Computed values

formula, space group, case, measured, theory, result
tetragonal Al2GeTe, No. 122, -, -, HSE, HSE06 bulk modulus 55.5 GPa; HSE06 shear modulus G 32 GPa; Young's modulus calculated with HSE06 81 GPa
monoclinic K2LiBO3, No. 5, -, -, r²SCAN, B0 49 GPa
anti-Ruddlesden-Popper Sr4Sb2O, I4/mmm, -, -, r²SCAN, V/N 30.6 Å³ per atom
orthorhombic LuB2C, No. 55, -, -, r²SCAN, mass per unit volume 8.59 g cm⁻³; decomposition energy (negative if stable) -15 meV per atom; cohesive energy of the solid 6.71 eV per atom; N(EF) 0.18 per eV per atom
triclinic Lu2Cu(SO4)2(TeO3)2, No. 2, -, -, HSE, calculated direct band gap 4.41 eV; calculated band gap with SOC 4.39 eV
cubic ErRuGa3, No. 221, -, -, r²SCAN, mass per unit volume 9.31 g cm⁻³; decomposition energy (negative if stable) -9 meV per atom; N(EF) 0.31 per eV per atom
cubic perovskite CsCaBr3, -, -, -, AFQMC on cohesion (against r2SCAN+rVV10), AFQMC correction to the cohesive energy -0.09 eV per atom
orthorhombic LaRhAl, No. 62, -, -, PBEsol+DMFT at 600 K with a fixed double counting, "smaller of the magnetic-ion shares of the valence and conduction band edge states in DMFT, taken as 0 when no gap exists or a wide band sets it 0.00 %"
cubic Ca3PCl3, No. 221, -, -, AFQMC on cohesion (with the RPA's size correction), AFQMC cohesive energy 4.17 eV per atom; ratio of the correlation contribution to the total cohesive energy 26 %
monoclinic Cu2GeS3, -, -, band gap = 1.59 eV (exciton photoluminescence), HSE, calculated direct band gap 1.24 eV
CdGeP2 chalcopyrite, -, (211) facet, -, r²SCAN, specific surface energy 0.81 J/m²
Mo6Co7, R-3m, -, -, r2SCAN with spin-orbit coupling in second variation, r2SCAN m_orb at the site with the largest local moment 0.071 μB
tetragonal ReNi, No. 123, -, -, r²SCAN, mass per unit volume 16.20 g cm⁻³; decomposition energy (negative if stable) 177 meV per atom; cohesive energy of the solid 5.91 eV per atom; N(EF) 1.18 per eV per atom
Rb2LiVS4, Fddd, -, -, r2SCAN+rVV10, net magnetic moment μ 0.00 Bohr magnetons per atom
BaNiN, Pnma, -, -, PBEsol+DMFT at 600 K with a fixed double counting, "smaller of the magnetic-ion shares of the valence and conduction band edge states in DMFT, taken as 0 when no gap exists or a wide band sets it 0.00 %"
rhombohedral ZnMnSe2, No. 160, -, -, r²SCAN, ΔHf -0.88 eV per atom
tetragonal Fe3Rh4Al, No. 123, -, -, r²SCAN, net magnetic moment μ 1.64 Bohr magnetons per atom
monoclinic Hg2Ge2As3P, No. 5, (40-1) facet, -, r²SCAN, specific surface energy 0.51 J/m²
pyrite-type PbO2, -, -, "PbO2 (phase not stated): density = 9375 kg/m³ (tetragonal); PbO2 (tetragonal, P42/mnm): cohesive energy = 3.3235 eV per atom (0 K)", r2SCAN+rVV10, mass per unit volume 10.38 g cm⁻³; decomposition energy (negative if stable) 22 meV per atom; cohesive energy of the solid 3.94 eV per atom; N(EF) 0.04 per eV per atom
Na2AuBi, Cmcm, (530) surface, -, r²SCAN, specific surface energy 0.40 J/m²
K4OBr2, I4/mmm, -, -, AFQMC on cohesion (with the RPA's size correction), AFQMC cohesive energy 2.942 eV per atom; ratio of the correlation contribution to the total cohesive energy 36 %
tetragonal Cu2MgO2, No. 141, -, -, r²SCAN, calculated energy band gap 1.21 eV
tetragonal Ti2NbSi, No. 86, (150) facet, -, GGA-PBEsol, specific surface energy 2.40 J/m²
orthorhombic TbIrGe, No. 62, -, -, r²SCAN, mass per unit volume 12.52 g cm⁻³; decomposition energy (negative if stable) -31 meV per atom; N(EF) 0.34 per eV per atom